Calculated properties

| formula | space group | case | method | remark | highest-frequency Γ mode without LO–TO splitting [cm^-1] | expt. |
|---|---|---|---|---|---|---|
| MgZn3S2Te2 | #38 | - | r2SCAN | without LO-TO splitting | 332 | - |
| LuCuS2 | #156 | - | SevenNet-0+D3(BJ) (machine-learned potential) | without LO-TO splitting | 344 | - |
| Cr2Rh | Fd-3m | - | HISS | without LO-TO splitting | 312 | - |
| Mg2Hg2Se3Te | #156 | +1% equibiaxial strain in (0001) | r2SCAN | without LO-TO splitting | 303 | - |
| rock-salt ScSe | #225 | +1.5% equibiaxial strain in (110) | SevenNet-l3i5 (machine-learned potential) | without LO-TO splitting | 232 | - |
| Co2NiAl | #123 | P = 3 GPa | HSE06 | without LO-TO splitting | 347 | - |
| In2GeS | #166 | - | PBEsol | without LO-TO splitting | 161 | - |
| ordered Ga0.5Al0.5N | #160 | - | PBEsol | without LO-TO splitting | 777 | - |
| CrMn2Ga | Fm-3m | - | r2SCAN | doubtful: the run may have ended in a false, metastable or unconverged electronic or spin state; without LO-TO splitting | 248 | - |
| V4Mo | R-3m | at 12 GPa | HSE06 | doubtful: the k-mesh, or the interpolation on it, may be too coarse; without LO-TO splitting | 293 | - |
| ordered In0.8Ga0.2As | #82 | - | r2SCAN | without LO-TO splitting | 241 | In0.8Ga0.2As (alloy, F-43m): highest zone-centre phonon 250 cm⁻¹ (far-infrared reflectivity) |
| SrCaNBr | P63mc | - | PBEsol | without LO-TO splitting | 465 | - |
| K2ZnCdSTe2 | #8 | - | PBEsol | without LO-TO splitting | 340 | - |
| Pd2HfGe2 | #139 | - | PBEsol | without LO-TO splitting | 328 | - |
| ordered Cs0.4Li0.6I | #12 | P = 6 GPa | PBEsol | without LO-TO splitting | 410 | - |
| RbTcF6 | #225 | +1% equibiaxial strain in (110) | PET-OMat-S (machine-learned potential) | without LO-TO splitting | 626 | - |
| Zr2WSi6 | #21 | - | r2SCAN | without LO-TO splitting | 404 | - |
| Rh2PdZn3 | #123 | +1% equibiaxial strain in (100) | PBEsol | without LO-TO splitting | 228 | - |
| Ga4P2AsSb | #156 | lattice fixed to that of Al4P2AsSb | GFN1-xTB (tight binding) | without LO-TO splitting | 373 | - |
| Sr2Mn2OS2F2 | #139 | - | PBEsol | without LO-TO splitting | 459 | - |
| Sc3In2Al2N7 | #166 | -2% equibiaxial strain in (0001) | PBEsol | without LO-TO splitting | 718 | - |
| HfGe2 | Cmcm | +0.75% biaxial strain in the (001) plane | PBEsol | without LO-TO splitting | 239 | - |
| ordered Al0.5Ga0.5Se | #8 | lattice fixed to that of AlGaTe2 | rVV10 | without LO-TO splitting | 354 | - |
| HfZrMoIr | #99 | - | r2SCAN | without LO-TO splitting | 218 | - |
| K2CoO2F | #164 | - | PBEsol | without LO-TO splitting | 537 | - |
| NbNi2Cu | #123 | - | r2SCAN | without LO-TO splitting | 237 | - |
| Sn6STe5 | #164 | - | N12 | without LO-TO splitting | 181 | - |
| BeInAlTeSe3 | #1 | P = 1.5 GPa | r2SCAN | without LO-TO splitting | 476 | - |
| Mg2Sn2P3As | #5 | (001)-plane biaxial strain: +2.25%, cell clamped out of plane | PET-MAD-S 1.6 (machine-learned potential) | without LO-TO splitting | 327 | - |
| SnSi3C6 | Cm | at 10 GPa | PBEsol | without LO-TO splitting | 1114 | - |
| Cu2HgSiSTe2Se | #8 | applied [001]–[010] shear of +3.6% | PBEsol | without LO-TO splitting | 440 | - |
| Ni2Ge | #194 | - | HSE12+SOC | without LO-TO splitting | 303 | - |